Computed values

At the PET-MAD-S 1.6 (machine-learned potential) level, CaF2 (Fm-3m, cubic) (remark: without LO-TO splitting) shows a top optical phonon of 316 cm⁻¹. Experiment gives it a highest zone-centre phonon of 320 cm⁻¹ (fluorite, Raman spectroscopy).